Simulation summary

full-Heusler TiNi<sub>2</sub>Sn | PET-OMat-S (machine-learned potential) | volume: 14.3 Å³/atom [measured: volume = 14.11 Å³/atom (diffraction)]
Ca<sub>2</sub>Al<sub>3</sub> (space group Fdd2, #43) | HSE06 | volume: 24.6 Å³/atom
ZrFe<sub>4</sub>Pd (space group F-43m, #216) | vdW-DF-cx (remark: doubtful: it includes the strain energy of another functional's geometry) | formation energy per atom: -0.19 eV per atom
Ti<sub>3</sub>Ga (space group Pm-3m, #221) | HSE06 (remark: doubtful) | avg. Fermi velocity v<sub>F</sub>: 3.485 10⁵ m/s
lithium zinc iodide (Li<sub>2</sub>ZnI<sub>4</sub>) (space group Cmmm, #65) | PET-OMAD-S+D3(BJ) (machine-learned potential) | volume: 26.1 Å³/atom [measured: Li2ZnI4 (Pnma): volume = 31.79 Å³/atom (diffraction)]
AgAs<sub>3</sub>O<sub>6</sub> (space group P2/m, #10) | PBEsol | crystallographic density D<sub>x</sub>: 5.395 g/cm3 | average nearest-neighbor distance ⟨d<sub>NN</sub>⟩: 1.971 Å | a: 3.995 Å | b lattice parameter: 5.154 Å | unit-cell parameter c: 6.503 Å | β (conventional cell): 99.83 deg
TiW<sub>2</sub>Pt (space group Ama2, #40) | HISS | N(E) within ~0.2 eV of E<sub>F</sub>: 0.600 states/eV per atom
ordered AlP<sub>0.75</sub>Sb<sub>0.25</sub> (space group R3m, #160) | PBEsol | softest optical mode frequency at q = 0 (negative if unstable): 52.15 cm^-1 | lattice thermal conductivity (κ<sub>xx</sub> + κ<sub>yy</sub> + κ<sub>zz</sub>)/3 at 300 K: 24.71 W/(m K) | lattice thermal conductivity perpendicular to the c axis at 300 K: 32.34 W/(m K) | average lattice thermal conductivity of the isotopically pure crystal at 300 K: 24.93 W/(m K)
Pb7Ge9 (space group P3m1) | PET-OMAD-S (machine-learned potential) | G<sub>Hill</sub>: 14.45 GPa | Young's modulus E in the Hill approximation: 38.81 GPa | elastic stiffness coefficient c<sub>11</sub>: 59.61 GPa | elastic stiffness coefficient c<sub>12</sub>: 33.72 GPa | elastic stiffness coefficient c<sub>13</sub>: 27.38 GPa | elastic stiffness coefficient c<sub>33</sub>: 76.03 GPa
TiRuPdGa (space group I-4m2, #119) | PET-OMat-S (machine-learned potential) | formation energy per atom: -0.62 eV per atom
Cu2SiS3 (space group Cmc21) | HISS | calculated direct gap E<sub>g</sub>,dir: 3.074 eV [measured: Cu2SiS3 (Cc): band gap = 2.56 eV (powder)]
FePtCu<sub>2</sub> (space group P4mm, #99) | r2SCAN+rVV10 | volume: 12.6 Å³/atom
Ti4TaCo3 (space group P4/mmm) | EAM (force field) (remark: without LO-TO splitting) | top zone-centre optical mode: 265 cm^-1
Hf<sub>2</sub>ZrTiN<sub>4</sub> (space group Cmmm, #65) | PBEsol | G<sub>Hill</sub>: 171.3 GPa | Young's modulus E in the Hill approximation: 427.6 GPa | Voigt-Reuss-Hill Poisson ratio ν<sub>VRH</sub>: 0.248 | longitudinal acoustic velocity (polycrystalline average): 7.000 km/s | speed of sound (shear waves, polycrystal): 4.050 km/s | Debye temperature from elastic constants: 602.2 K
Mg<sub>2</sub>MnHf<sub>3</sub>Ir<sub>6</sub> (space group Immm, #71) | PBEsol | volume: 15.7 Å³/atom
InGa<sub>2</sub>P<sub>3</sub> (space group I-4m2, #119), +1.5% biaxial strain in the (001) plane | PBEsol | volume: 22.1 Å³/atom
WReS<sub>3</sub>Se (space group P3m1, #156) | HSE06+D3(BJ) | calculated band gap: 0.00 eV
Ba<sub>2</sub>CN<sub>2</sub>Br<sub>2</sub> (space group C2/m, #12) | r2SCAN | smallest first-neighbour distance of bromine: 3.271 Å | longest Br–neighbour distance in the first coordination sphere: 4.018 Å
Ta5Bi (space group Cmmm) | HSE06 | N(E) within ~0.4 eV of E<sub>F</sub>: 0.501 states/eV per atom | highest Gamma-point phonon wavenumber of the calculated cell: 192.6 cm^-1
SrAl2Bi2 (space group P63/mmc) | r2SCAN+D3(BJ) | calculated band gap: 0.00 eV
α-tantalum hemicarbide | PET-MAD-S 1.6 (machine-learned potential) | formation energy per atom: -0.72 eV per atom [measured: formation enthalpy = -210 kJ/mol, or -0.72 eV/atom (298.15 K)]
Cd3SnS2Se2 (space group Cmmm) | PBEsol | bulk modulus B: 71 GPa
BaB2SnO6 (space group R-3) | PBEsol | volume: 12.8 Å³/atom
Zn<sub>2</sub>CdHgS<sub>3</sub>Se (space group Pm, #6), +1.2% biaxial strain in the (001) plane | PBEsol | softest optical mode frequency at q = 0 (negative if unstable): 28.33 cm^-1